Rh3Cu3Sn2 in R-3m; GGA-PBE; density of states N(E) averaged over approximately E_F ± 0.2 eV 0.646 states/eV per atom
polar orthorhombic zirconia, -0.8% uniaxial strain along [001]; r2SCAN0; computed min. direct gap 6.789 eV [observed: unstrained ZrO2 (monoclinic, P21/c): smallest direct gap = 5.3 eV (electron energy loss spectroscopy)]